Calculated properties

## CoAg₂Cu (space group P2/m), +0.8% biaxial strain in the (010) plane
PBEsol results
lattice constant a: 4.718 Å
lattice constant b: 2.646 Å
lattice constant c: 4.807 Å
density: 9.969 g/cm³
mean distance to the nearest neighbour: 2.646 Å
shortest distance from Co to its first shell of neighbours: 2.646 Å

## Li₄NbCu₃O₈ (space group C2/m), +3% biaxial strain in the (001) plane
PBEsol results
lattice constant a: 11.07 Å
lattice constant b: 5.859 Å
lattice constant c: 5.687 Å
density: 4.639 g/cm³
mean distance to the nearest neighbour: 1.999 Å
shortest distance from O to its first shell of neighbours: 1.932 Å

## LiScCoH5 (space group P4/nmm), +3% biaxial strain in the (001) plane
PBE results
lattice constant a: 4.647 Å
lattice constant c: 6.501 Å
density: 2.741 g/cm³
mean distance to the nearest neighbour: 1.736 Å
shortest distance from Co to its first shell of neighbours: 1.559 Å
longest distance from Co to its first shell of neighbours: 1.576 Å

## NbWO4 (space group Cmmm)
PBE results
lattice constant a: 7.021 Å
lattice constant b: 7.085 Å
lattice constant c: 2.794 Å
density: 8.143 g/cm³
mean distance to the nearest neighbour: 2.006 Å
shortest distance from W to its first shell of neighbours: 1.969 Å

## RbBe₃MnF₉ (space group P-6c2)
PBE+U results
lattice constant a: 6.872 Å
lattice constant c: 9.988 Å
experiment: a = 6.784, c = 9.855 Å (benitoite type, powder)

## CoCuHg₂ (space group P4/mmm)
PBE results
lattice constant a: 3.063 Å
lattice constant c: 6.930 Å
density: 13.37 g/cm³
mean distance to the nearest neighbour: 2.765 Å

## Cs2Ag2TiS4 (space group P42/mcm)
PBEsol results
lattice constant a: 5.933 Å
lattice constant c: 13.59 Å
density: 4.564 g/cm³
mean distance to the nearest neighbour: 2.616 Å
experiment: a = 6.024, c = 13.566 Å (153 K, X-ray diffraction)

## WRuO₄ (space group Cmmm), -1% biaxial strain in the (010) plane
PBEsol results
lattice constant a: 6.690 Å
lattice constant b: 6.858 Å
lattice constant c: 2.751 Å
density: 9.181 g/cm³
mean distance to the nearest neighbour: 1.947 Å
shortest distance from Ru to its first shell of neighbours: 1.989 Å